DFT results

Within Ziman's formula (on r²SCAN's electron-phonon coupling, with PBEsol's spin-orbit correction), Hf2NiGa3 (Cm) is found to have a phonon-limited TCR at 300 K (r2SCAN, including any SOC correction) of 0.353 % per K. Within r2SCAN, Pd4Si (Cmmm, orthorhombic) is found to have a ρ_ph(300 K) along the most conductive axis of 5.49 uOhm cm. Within Slack's formula on r²SCAN's elastic constants, Ca3AlAs3 (Pnma, orthorhombic) is found to have a Slack-model lattice thermal conductivity κ_L at 300 K of 3.66 W/(m K). Within r2SCAN, La4GeSe3 (I4/mmm, tetragonal) is found to have a computed energy band gap of 0.00 eV. AgAl3As2Se2 (P-4m2, tetragonal) was studied in full matrix elements in PBEsol, on HSE06's bands, where its full-matrix-element hole mobility equals 59 cm2/V·s. Within r2SCAN, MgSc2Te4 (Fd-3m, cubic) is found to have a crystallographic density D_x of 4.67 g/cc, an energy above the lowest-energy combination of other phases of 4 meV/atom and a cohesion energy of 4.02 eV/atom. Within r2SCAN, Sr2AlSbO6 (Fm-3m) is found to have a bulk modulus from hydrostatic compression of 177 GPa and a frequency of the highest optical mode at q = 0 neglecting LO–TO splitting of 822 cm⁻¹. Within r²SCAN+rVV10, tetragonal As2O5 is found to have a crystallographic density D_x of 4.49 g/cc, an energy above the lowest-energy combination of other phases of -154 meV/atom and a cohesion energy of 4.17 eV/atom. Experiment gives As2O5 (P212121) a cohesive energy of 4.32 eV per atom. Experiment gives As2O5 (phase not stated) a density of 4.32 g/cm³ (described as amorphous powder). gamma-TiAl (P4/mmm, tetragonal) was studied in r2SCAN, where its formation energy equals -0.45 eV/atom. Experimentally, it has a formation enthalpy of -0.377 eV per atom. Sc8CN3 (R-3m, rhombohedral) was studied in r2SCAN, where its net spin moment equals 0.00 Bohr magnetons per atom. ZrSn2 (Fddd, orthorhombic) was studied in vdW-DF-cx, where its formation energy equals -0.50 eV/atom. Within r2SCAN, Sc3TiN4 (Pm-3m) is found to have a formation energy of -2.10 eV/atom. Sr2Mo3O8 (P63mc, hexagonal) was studied in r²SCAN+U, where its crystallographic density D_x equals 5.57 g/cc and its energy above the lowest-energy combination of other phases equals 214 meV/atom. Within r2SCAN, TmSc2Bi (Cmcm, orthorhombic) is found to have a formation energy of -0.53 eV/atom. Within r2SCAN, Y2InSe (Cmcm, orthorhombic) is found to have a minimum over directions of the phonon-limited resistivity ρ at 300 K (r2SCAN, with SOC correction if any) of 31.07 uOhm cm. Cd4ZnS5 (R3m, rhombohedral) was studied in DD-RSH-CAM with spin-orbit coupling, where its computed energy band gap equals 2.75 eV. Within r2SCAN, La3CoZn(102) surface (P21/m, monoclinic) is found to have a surface energy γ of 0.80 J/m2. Ti6C5(01-14) surface (P-3m1, trigonal) was studied in PBEsol, where its surface energy γ equals 1.94 J/m2. Ni7B3 (P63mc, hexagonal) was studied in r2SCAN, where its Drude plasma frequency calculated with r2SCAN equals 3.06 eV, its 300 K resistivity of 8-nm-wide square nanowires calculated with the r²SCAN functional equals 25.3 uOhm cm, its phonon-limited resistivity at 77 K from the Ziman formula (r2SCAN) equals 4.49 uOhm cm, its Drude relaxation time at 300 K (r2SCAN) equals 16.1 fs, its r2SCAN relative temperature coefficient of the electron-phonon resistivity, d(ln ρ)/dT, at 300 K equals 0.391 % per K and its ratio of the largest to the smallest principal resistivity equals 2.84. Within HSE06, with r²SCAN's spin-orbit correction, Al2SnCl8 (C2/c, monoclinic) is found to have a computed band gap energy E_g of the photodiode material of 4.85 eV. Within r2SCAN, BaSr2IrO5 (Immm, orthorhombic) is found to have a bulk modulus B_0 of 124 GPa. Within r2SCAN, NiPd3Si4 (P21/m, monoclinic) is found to have a net spin moment of 0.00 Bohr magnetons per atom. CaRhBi2 (P4/nmm, tetragonal) was studied in r2SCAN, where its bandwidth of hyperbolic dispersion equals 0.52 eV, its chroma C* equals 16, its lightness L* equals 83, its a* equals -3, its color coordinate b* equals 16 and its minimum plasma frequency over polarization directions equals 1.63 eV. Within r2SCAN, YGe3(111) surface (Cmcm, orthorhombic) is found to have a surface energy γ of 0.98 J/m2. Er2Cu2Pb (Cmmm) was studied in r²SCAN, from the optical spectrum, where its intraband plasma frequency equals 4.60 eV. Ba2Al (C2/m, monoclinic) was studied in optB86b-vdW, where its mean atomic volume equals 45.3 Å3/atom. BaW2O6 (C2/m, monoclinic) was studied in r²SCANh, where its computed energy band gap equals 2.33 eV. CaAl12O19 (P63mc) was studied in HSE06, where its computed energy band gap equals 6.39 eV. LiBSe2 (I-42d, tetragonal) was studied in r²SCAN+rVV10, where its G-modulus equals 31 GPa and its Young's modulus equals 80 GPa. Within perturbation theory (r²SCAN), LiCuO (I4/mmm, tetragonal) is found to have a high-frequency dielectric constant used as input to AMSET of 5.5. pyrochlore Lu2Sn2O7 was studied in r²SCANh, where its formation energy equals -2.80 eV/atom. Within r2SCAN, Al2V4O9 (P-3c1, trigonal) is found to have a computed energy band gap of 0.27 eV.